Simulation summary

Within DFT (r2SCAN), rhombohedral Ca3Pd2C12 [No. 166] is found to have a shear modulus of 83 GPa and a Young's modulus of 206 GPa.
orthorhombic FeB3 [No. 25] was studied in DFT (r2SCAN), where its shear modulus equals 207 GPa and its Young's modulus equals 498 GPa.
rhombohedral Pb5Hf4ZrO15 [No. 161] was studied in DFT (r2SCAN), where its shear modulus equals 62 GPa and its Young's modulus equals 152 GPa.
Re3Al2Si4 [Fmmm] was studied in DFT (r2SCAN), where its shear modulus equals 141 GPa and its Young's modulus equals 352 GPa.
Within DFT (r2SCAN), tetragonal FeRhAl2 [No. 139] is found to have a shear modulus of 94 GPa and a Young's modulus of 237 GPa.
LuAlO3 [P63/mmc] was studied in DFT (r2SCAN), where its shear modulus equals 99 GPa and its Young's modulus equals 255 GPa.
Within r2SCAN+rVV10, CeThO4 [I41/amd] is found to have a shear modulus of 86 GPa and a Young's modulus of 226 GPa.
Within DFT (r2SCAN), Cu3Au-type Pt3In is found to have a shear modulus of 68 GPa and a Young's modulus of 185 GPa.
cubic Ho3ScS6 [No. 206] was studied in DFT (r2SCAN), where its shear modulus equals 31 GPa and its Young's modulus equals 82 GPa.
Within DFT (r2SCAN), ZrAs2 [P4/nmm] is found to have a shear modulus of 52 GPa and a Young's modulus of 136 GPa.
Y5Hf3N8 [R-3m] was studied in r2SCAN+rVV10, where its shear modulus equals 158 GPa and its Young's modulus equals 381 GPa.
BN [F-43m] was studied in r2SCAN+D4, where its shear modulus equals 408 GPa and its Young's modulus equals 912 GPa. Experiment gives it a shear modulus of 399 GPa (zincblende, single crystal, Brillouin scattering) and a Young's modulus of 890 GPa (cubic).
Within r2SCAN+D4, ZrF2 [P63/mmc] is found to have a shear modulus of 39 GPa and a Young's modulus of 94 GPa.
Sn2SbTe [P4/nmm] was studied in r2SCAN+rVV10, where its shear modulus equals 28 GPa and its Young's modulus equals 71 GPa.
Within DFT (r2SCAN), cubic TaCo [No. 221] is found to have a shear modulus of 100 GPa and a Young's modulus of 261 GPa.
orthorhombic K2AlICl4 [No. 57] was studied in r2SCAN+rVV10, where its shear modulus equals 6 GPa and its Young's modulus equals 15 GPa.